Crystal  Symmetry  System  observed  Method  Remark  Result
SrPH  R3m, No. 160  -  -  GGA-PBEsol  -  harmonic average of the effective mass of holes over crystal directions 0.301 m0; G_H 24.98 GPa; Young's modulus (Voigt–Reuss–Hill average) 62.28 GPa; second-order elastic constant C11 76.76 GPa; second-order elastic constant C12 27.55 GPa
ordered Cd0.75Hg0.25Se  I-42m, No. 121  -  -  WC  -  atomic volume 28.3 Å³/atom
GaSb  -  -  highest zone-centre phonon 225.6 cm⁻¹ (zinc blende, Raman scattering)  r²SCAN  without LO-TO splitting  highest optical phonon frequency at Γ 223 1/cm
Al3BP3N  Pmm2, No. 25  -  -  r²SCAN  -  harmonic average of the effective mass of holes over crystal directions 0.541 m0
Sr3Ca3Co2CuAl3  Cm  -  -  r²SCAN  -  ρ 2.948 g/cm^3; average nearest-neighbor distance 2.763 Å; lattice constant a 7.279 Å; b-axis lattice constant 12.61 Å; lattice constant c 8.283 Å; β (conventional cell) 107.0 °
Ag2CdSiSe3Te  Cm  -  -  HSE  -  lattice constant a 8.507 Å; b-axis lattice constant 8.345 Å; lattice constant c 7.431 Å; ρ 5.481 g/cm^3; average nearest-neighbor distance 2.461 Å; β (conventional cell) 124.1 °
Ba2In2O5  Ima2  -  -  GGA-PBEsol  without LO-TO splitting  highest optical phonon frequency at Γ 627 1/cm
Ti3Pt4  I4/mmm, No. 139  uniaxially strained by -1.6% along [100]  -  r²SCAN  -  softest optical mode frequency at q = 0 (negative if unstable) 63.21 1/cm
Cs2AgTlCl4F2  I4/mmm  -  -  r²SCAN+SOC  -  atomic volume 26.3 Å³/atom
Cu2SnTe3  Imm2, No. 44  under biaxial strain of +1.6% in the (001) plane, other dimensions fixed  -  r²SCAN  -  mean density of states in a window of roughly ±0.2 eV centred on E_F 0.107 states/eV per atom; E_strain 4.974 meV atom⁻¹; ⟨σ_∥⟩ (tension positive) 1.664 GPa
PtNiCu2Al4  Pmmm, No. 47  -  -  GGA-PBEsol  -  calculated energy band gap 0.00 eV
Pt4CuAgGa2  Cmmm  -  -  HSE  -  transverse acoustic velocity v_T in polycrystalline form 1.804 km s⁻¹; Debye temperature derived from elastic moduli 247.7 K
Li2SnO3  Cmmm, No. 65  -  -  r²SCAN  -  ΔH_f -2.06 eV/atom
La2CoNiO6  R-3, No. 148  sheared by +2.4% between the [11-20] and [1-100] axes  -  r²SCAN  without LO-TO splitting  highest optical phonon frequency at Γ 584 1/cm
ordered Cd0.5Zn0.5Te  I-42d, No. 122  -  -  HSE  -  calculated energy band gap 1.81 eV
LiLaScCd  F-43m, No. 216  -  -  TASK  -  mean density of states in a window of roughly ±0.2 eV centred on E_F 0.970 states/eV per atom; mean Fermi speed 2.897 10⁵ m/s